First-principles data

orthorhombic Ti₃Hf₃N₄O₆ (space group No. 38), point defect Hf_Ti (q = 0) (next to 3 N and 3 O), 48-atom cell, μi = μi(pure element)
functional: DFT (PBEsol)
remark: doubtful: it includes the strain energy of another functional's geometry
formation energy: -1.4 eV

rhombohedral ordered Ga₀.₅Al₁.₅O₃ (space group No. 146), point defect Zn_Al (site 1 of 3), on 1 of 12 sublattice sites
functional: RPBE+D3
net spin moment of the cell: 1 μB
largest spin moment on one atom: 0.114 μB

Ni2GeSi (space group P21), (100) surface, 13.7 Å film
functional: DFT (PBEsol)
surface energy: 0.8 J/m²

trigonal Ni₂CoSi₆ (space group No. 164), point defect Al_Si (next to 3 Co, 1 Ni and 6 Si), on 1 of 24 sublattice sites
functional: PET-OMat-S (machine-learned potential)
substitution energy: -0.3 eV

tetragonal silver indium telluride (AgInTe₂) (space group No. 122), (110) surface, 4.6 Å thick film
functional: DFT (PBE)
calculated band gap: 1.5 eV
experimental value: bulk AgInTe2 (chalcopyrite, I-42d): band gap 0.96 eV

tetragonal cobalt(II) fluoride (CoF₂) (space group No. 136), point defect In_Co, on 1 of 8 sublattice sites
functional: DFT (PBEsol)
remark: doubtful: the moment doesn't fit the electron count, so bands are partly filled on this k-mesh
net spin moment of the cell: 2.707 μB
largest spin moment on one atom: 2.493 μB

Al4In2TeSe3S2, sheet
functional: r²SCAN+D4
remark: doubtful: the cell and its end members may not have kept one structure
energy of mixing from In6TeSe3S2 and Al6TeSe3S2 as such sheets: -19.08 meV/atom

CsCl-type ScAg
functional: PET-MAD-S 1.6 (machine-learned potential)
formation energy: -0.3 eV per atom
experimental value: formation enthalpy -52.5 kJ/mol

S (space group Pm-3m), (11-20) surface, 12.5 Å film
functional: PBEsol+D3(BJ)
remark: doubtful: it includes the strain energy of another functional's geometry
surface energy: 0.7 J/m²

ordered Hf₀.₄Zr₀.₆S₂, point defect P_S (site 2 of 5) in a sheet, on 1 of 20 sublattice sites
functional: DFT (r2SCAN)
work function: 6.5 eV

rhombohedral Pb₂La₃Ca₃ (space group No. 166), point defect Ca_La (q = 0), 32-atom supercell
functional: DFT (r2SCAN)
mean outward shift of the defect site's first shell of neighbours: 0.012 Å
largest shift of a host atom: 0.097 Å

SnSSe (space group P3m1), sheet, 4 layers
functional: HSE06@PBE
calculated smallest direct gap: 1.683 eV